Computed values

Task: estimate the MACE-MPA-0 (machine-learned potential) result for K5AgO2Te (P4/mmm, no. 123).
Answer: volume per atom 31 Å^3/atom

Q: What does HSE06+D3 give for Sb2Se3S (Cm, no. 8)?
A: The volume per atom is 27 Å^3/atom.

Task: estimate the DFT-PBEsol result for CoPt2Ni9 (P4/mmm, no. 123).
Answer: volume per atom 11 Å^3/atom

Task: estimate the DFT-PBEsol result for Rb2Ge2Se5 (P21/c, no. 14).
Answer: volume per atom 34 Å^3/atom

Task: estimate the PET-OMat-S (machine-learned potential) result for Hf2CoCu3Al2 (P3m1, no. 156).
Answer: volume per atom 15 Å^3/atom

Q: What does r2SCAN+rVV10 give for C3H6WN2O6 (P21/m)?
A: The volume per atom is 10 Å^3/atom.

Q: What does PET-OMAD-S (machine-learned potential) give for Pb2ZnHgTe4 (P2/m, no. 10) (under an applied pressure of 1.5 GPa)?
A: The volume per atom is 28 Å^3/atom.

Q: What does DFT-PBEsol give for CoPd (R-3m, no. 166) (under an applied pressure of 9 GPa)?
A: The volume per atom is 12 Å^3/atom.

Task: estimate the SCAN result for PtNi3Si2 (P-6m2, no. 187) (under an applied pressure of 3 GPa).
Answer: volume per atom 11 Å^3/atom

Q: What does hybrid DFT (HSE06) give for Mg3Al3Si2TaO14 (P321)?
A: The volume per atom is 11 Å^3/atom.

Q: What does MACE-MPA-0 (machine-learned potential) give for Cu2CdGeS2Se2 (C2, no. 5)?
A: The volume per atom is 22 Å^3/atom.

Q: What does DFT-PBEsol give for Mn5Si2Al (I4/mmm, no. 139)?
A: The volume per atom is 11 Å^3/atom.

Task: estimate the DFT (LDA) result for Hg3ZnS2Te2 (P3m1, no. 156) (under biaxial strain of -2.4% in the (0001) plane).
Answer: volume per atom 26 Å^3/atom

Q: What does SevenNet-l3i5 (machine-learned potential) give for La2Pt3ZnSn4 (P-4m2, no. 115) (under biaxial strain of +3% in the (001) plane)?
A: The volume per atom is 24 Å^3/atom.

Q: What does hybrid DFT (HSE06) give for TiNb3W3Al (R3, no. 146) ([11-20] axis strained uniaxially by -0.75%)?
A: The volume per atom is 16 Å^3/atom.

Task: estimate the vdW-DF2 result for CoTeBr (P21/m, no. 11).
Answer: volume per atom 25 Å^3/atom

Task: estimate the r2SCAN+rVV10 result for SrPbZn2O2S2 (P3m1, no. 156) ([11-20] axis strained uniaxially by -1.2%).
Answer: volume per atom 19 Å^3/atom

Task: estimate the DFT (r2SCAN) result for Cs2VBr4I2 (I4/mmm, no. 139).
Answer: volume per atom 37 Å^3/atom

Q: What does DFT-PBEsol give for CsNaGeF6 (P312, no. 149)?
A: The volume per atom is 19 Å^3/atom.

Q: What does DFT (r2SCAN) give for NbCo8 (I4/mmm, no. 139)?
A: The volume per atom is 11 Å^3/atom.

Task: estimate the DFT (r2SCAN) result for Ta2W5 (C2/m, no. 12) (under biaxial strain of +1% in the (001) plane).
Answer: volume per atom 17 Å^3/atom

Task: estimate the DFT-PBEsol result for RbZnAuTe2 (Cmme, no. 67) (under biaxial strain of -2.4% in the (010) plane).
Answer: volume per atom 31 Å^3/atom

Task: estimate the DFT (r2SCAN) result for La3AsS (P21/m, no. 11).
Answer: volume per atom 30 Å^3/atom

Q: What does hybrid DFT (HSE06) give for Na2MnS2 (Ibam, no. 72) (remark: not the ground state)?
A: The volume per atom is 22 Å^3/atom.

Task: estimate the DFT-PBEsol result for In2AlN2As (P3m1).
Answer: volume per atom 17 Å^3/atom

Task: estimate the DFT (r2SCAN) result for WRu (Pmma, no. 51).
Answer: volume per atom 15 Å^3/atom

Q: What does DFT (r2SCAN) give for InAl2C (P63/mmc) (at 6 GPa)?
A: The volume per atom is 14 Å^3/atom.

Q: What does DFT (r2SCAN) give for alpha-CdP2?
A: The volume per atom is 23 Å^3/atom.
When CdP2 (Pna21) is measured, the volume is 23.07 Å³/atom (diffraction).

Q: What does MACE-MPA-0 (machine-learned potential) give for post-perovskite Fe2O3?
A: The volume per atom is 10 Å^3/atom.
As measured, Fe2O3 (R-3c) has a volume of 10.06 Å³/atom (diffraction).

Q: What does PET-OMat-S (machine-learned potential) give for Ti5VC2 (Pm, no. 6)?
A: The volume per atom is 14 Å^3/atom.

Q: What does DFT (r2SCAN) give for D022-TiNi3?
A: The volume per atom is 11 Å^3/atom.
Experiment gives TiNi3 (P63/mmc) a volume of 11.67 Å³/atom (diffraction).

Task: estimate the DFT (r2SCAN) result for IrCo4Ni2 (R3m, no. 160) (under biaxial strain of -2% in the (0001) plane).
Answer: volume per atom 11 Å^3/atom